{"formula": "NiLi₇", "sg": "Fm-3m", "case": "in the unit cell of NiAg₇", "xc": "HSE06", "spin polarisation near the Fermi level [%]": -18.46, "largest spin moment on one atom [μB]": 0.891}
{"formula": "CoGe2", "sg": "P-62m", "xc": "mTASK", "remark": "doubtful", "spin polarisation near the Fermi level [%]": -42.19}
{"formula": "Ni₇Ag", "sg": "Fm-3m", "case": "in the unit cell of Pd₇Ag", "xc": "PBEsol", "spin polarisation near the Fermi level [%]": -83.58, "largest spin moment on one atom [μB]": 0.770}
{"formula": "LaCo₂NiCu₂", "sg": "Cccm", "xc": "r²SCAN", "spin polarisation near the Fermi level [%]": -41.94, "largest spin moment on one atom [μB]": 1.667, "energy of mixing from LaNi3Cu2 and LaCo3Cu2 in the P6/mmm structure [meV/atom]": 25.37}
{"formula": "LiNi", "sg": "R-3m", "case": "in the unit cell of MgNi", "xc": "vdW-DF-C09", "spin polarisation near the Fermi level [%]": -34.11, "largest spin moment on one atom [μB]": 0.132}
{"formula": "MoNi", "sg": "P4/mmm", "case": "on the lattice of MoIr", "xc": "HSE06", "spin polarisation near the Fermi level [%]": 18.90, "largest spin moment on one atom [μB]": 0.844}
{"formula": "Cr₂Ni₅Pt", "sg": "I4/mmm", "xc": "PBEsol", "remark": "doubtful", "spin polarisation near the Fermi level [%]": 60.91, "energy of mixing from CrPt3 and CrNi3 in the Pm-3m structure [meV/atom]": -4.055}
{"formula": "EuInAlGe₂", "sg": "P3m1", "xc": "rev-vdW-DF2+U", "spin polarisation near the Fermi level [%]": 17.14, "largest spin moment on one atom [μB]": 6.723}
{"formula": "Sc4TiNbIn6", "sg": "I4/mmm", "xc": "r²SCAN", "spin polarisation near the Fermi level [%]": 29.11, "largest spin moment on one atom [μB]": 0.499}
{"formula": "W₂Mo₄Co₃Ru", "sg": "Amm2", "xc": "r²SCAN", "spin polarisation near the Fermi level [%]": -39.09, "highest zone-centre vibration of the computed cell [cm⁻¹]": 257.5}
{"formula": "GdSnC", "sg": "P4/nmm", "xc": "PBEsol", "remark": "doubtful", "spin polarisation near the Fermi level [%]": 9.16}
{"formula": "CaCuF₆", "sg": "R-3", "case": "(0001) plane strained biaxially by +1.6%", "xc": "PBEsol", "spin polarisation near the Fermi level [%]": 99.98, "largest spin moment on one atom [μB]": 0.518, "energy relative to the unstrained cell [meV/atom]": 0.492, "mean in-plane stress, positive in tension [GPa]": 0.300}
{"formula": "CoCu₂In₂", "sg": "P3m1", "case": "P = 4 GPa", "xc": "PBEsol", "remark": "doubtful", "spin polarisation near the Fermi level [%]": -13.35, "largest spin moment on one atom [μB]": 0.274}
{"formula": "Sc₃CoIn₂", "sg": "P4/mmm", "case": "(110) plane strained biaxially by -2.4%", "xc": "HSE06", "spin polarisation near the Fermi level [%]": 4.79, "largest spin moment on one atom [μB]": 1.789, "mean in-plane stress, positive in tension [GPa]": -4.314}
{"formula": "LaCuSi", "sg": "P-6m2", "case": "in the unit cell of LaZnSi", "xc": "HSE06", "spin polarisation near the Fermi level [%]": 53.70, "largest spin moment on one atom [μB]": 0.070}
{"formula": "Eu₄AgAs", "sg": "Cmmm", "xc": "rVV10", "spin polarisation near the Fermi level [%]": 60.04, "shear modulus (Hill average) [GPa]": 17.00, "Young's modulus (Hill average) [GPa]": 42.42, "largest spin moment on one atom [μB]": 6.996, "Poisson's ratio (Hill average)": 0.248, "longitudinal speed of sound in a polycrystal [km/s]": 2.687}
{"formula": "MgVCl₆", "sg": "R-3", "xc": "r²SCAN", "spin polarisation near the Fermi level [%]": 100, "largest spin moment on one atom [μB]": 1.142}
{"formula": "B19 TiAu", "sg": "Pmma", "case": "+1% biaxial strain in the (001) plane", "xc": "HSE06", "spin polarisation near the Fermi level [%]": -20.68, "largest spin moment on one atom [μB]": 1.122, "energy relative to the unstrained cell [meV/atom]": 2.450, "mean in-plane stress, positive in tension [GPa]": 2.077, "observed": "unstrained TiAu (orthorhombic Pmma): ordered moment 0.15 μB (for Ti, neutron diffraction)"}
{"formula": "CaCo₂O₆", "sg": "P-31m", "case": "uniaxially strained by +1.5% along [11-20]", "xc": "r²SCAN", "spin polarisation near the Fermi level [%]": -100, "largest spin moment on one atom [μB]": 1.096, "uniaxial stress, positive in tension [GPa]": 2.356}
{"formula": "Dy4Pt4BiSb3", "sg": "P-43m", "xc": "r²SCAN", "spin polarisation near the Fermi level [%]": -84.12, "largest spin moment on one atom [μB]": 4.915}
{"formula": "WCu₅", "sg": "R32", "case": "in the unit cell of WPt₅", "xc": "TASK", "spin polarisation near the Fermi level [%]": 16.32, "largest spin moment on one atom [μB]": 2.158}
{"formula": "EuAg₄Sb₂", "sg": "R-3m", "xc": "PBEsol", "spin polarisation near the Fermi level [%]": 74.54, "largest spin moment on one atom [μB]": 6.785}
{"formula": "LaCoZn", "sg": "P-6m2", "case": "on the lattice of LaIrZn", "xc": "LAK", "spin polarisation near the Fermi level [%]": -40.84, "largest spin moment on one atom [μB]": 1.895}
{"formula": "Ba₂RuZnO₆", "sg": "Fm-3m", "case": "uniaxially strained by +1% along [111]", "xc": "HSE06", "remark": "not the ground state", "spin polarisation near the Fermi level [%]": 100}
{"formula": "Ti3CoRh2", "sg": "P4/mmm", "xc": "HSE06", "remark": "doubtful", "spin polarisation near the Fermi level [%]": 18.71}
{"formula": "TiVMo₂O₆", "sg": "R3", "case": "(0001) plane strained biaxially by +3.6%", "xc": "r²SCAN", "remark": "doubtful: two programs disagree under PBEsol", "spin polarisation near the Fermi level [%]": 72.04}
{"formula": "ordered Sc₂Hf₀.₅Ti₀.₅In₃", "sg": "I4/mmm", "xc": "TPSS", "spin polarisation near the Fermi level [%]": 19.20, "largest spin moment on one atom [μB]": 0.328}
{"formula": "VF₂Cl₂", "sg": "P2/c", "case": "P = 6 GPa", "xc": "rVV10", "spin polarisation near the Fermi level [%]": 100, "largest spin moment on one atom [μB]": 0.870}
{"formula": "LiBa₂TiO₆", "sg": "Fm-3m", "case": "in the unit cell of LiBa₂RuO₆", "xc": "r²SCAN", "spin polarisation near the Fermi level [%]": -100}
{"formula": "NbTi₃CN₃", "sg": "P3m1", "xc": "r²SCAN", "spin polarisation near the Fermi level [%]": 52.63, "largest spin moment on one atom [μB]": 0.598}
{"formula": "LuCo₄Au", "sg": "F-43m", "xc": "WC", "spin polarisation near the Fermi level [%]": -81.27, "largest spin moment on one atom [μB]": 1.501}
{"formula": "SrNiO3", "sg": "Pm-3m", "xc": "r²SCAN", "remark": "doubtful", "spin polarisation near the Fermi level [%]": -40.59}